Simulation summary

- Cl6Hg2LiNa (Pmc21): HSE06 calculated direct band gap 3.92 eV
- Tl3HgNbO5 (Cm): HSE06 calculated direct band gap 1.56 eV
- Cs2CuAuF8 (Immm): HSE06 calculated direct band gap 3.51 eV
- Mn3VO4 (Pm-3m): r2SCAN+U calculated direct band gap 1.77 eV
- Br3CsCu2 (Cmcm): HSE06 calculated direct band gap 3.09 eV [lab value: optical gap 3.89 eV (powder, photoluminescence excitation peak at room temperature)]
- BrF3Si (R3m): HSE06 calculated direct band gap 6.97 eV, mass per unit volume 1.71 g/cm³, decomposition energy ΔE_d (compound minus competing phases) 21 meV atom⁻¹
- ilmenite-type lithium metaarsenate (R-3): HSE06 calculated direct band gap 6.12 eV
- H5Li3N2 (P1): r2SCAN calculated direct band gap 4.48 eV
- CuSe2Cl (P21/c): HSE06 calculated direct band gap 1.65 eV [lab value: optical gap 1.6 eV (single crystal, 298 K, spectral reflectance)]
- KNaSSe (P63mc): HSE06 calculated direct band gap 1.86 eV
- Hg2P2Se6 (C2/c): HSE06 calculated direct band gap 1.95 eV
- Cs2Li4SeTe2 (I4/mmm): HSE06 calculated direct band gap 3.08 eV
- Ag2AsKO4 (I-42m): HSE06 calculated direct band gap 2.77 eV
- AuCs2N6Rb (C2/m): r2SCAN+rVV10 calculated direct band gap 2.41 eV
- iron orthovanadate-IV: r2SCAN+U calculated direct band gap 2.05 eV [lab value: FeVO4 (phase I, P-1): band gap 2.1 eV]
- double perovskite CaMoO6Sr2: r2SCANh calculated direct band gap 3.66 eV, mass per unit volume 4.93 g/cm³, decomposition energy ΔE_d (compound minus competing phases) -20 meV atom⁻¹ [lab value: band gap 2.7 eV (powder, diffuse reflectance)]
- B6CuS3 (F4132): r2SCANh calculated direct band gap 1.94 eV, mass per unit volume 2.84 g/cm³, decomposition energy ΔE_d (compound minus competing phases) 28 meV atom⁻¹
- lithium metagermanate (P-1): r2SCAN calculated direct band gap 4.36 eV [lab value: Li2GeO3 (Cmc21): optical gap 6.0 eV]
- AlFeLa2O6 (R-3): r2SCAN+U calculated direct band gap 2.68 eV
- Na2Ca3Sb4 (P21/c): HSE06 calculated direct band gap 1.20 eV
- CeCdF6 (P21/m): r2SCAN+U calculated direct band gap 2.73 eV
- PI3 (P63): HSE06 calculated direct band gap 2.62 eV
- Ac2N2Pt (I4/mmm): r2SCAN calculated direct band gap 0.11 eV
- CsRb2YF6 (R3): HSE06 calculated direct band gap 8.47 eV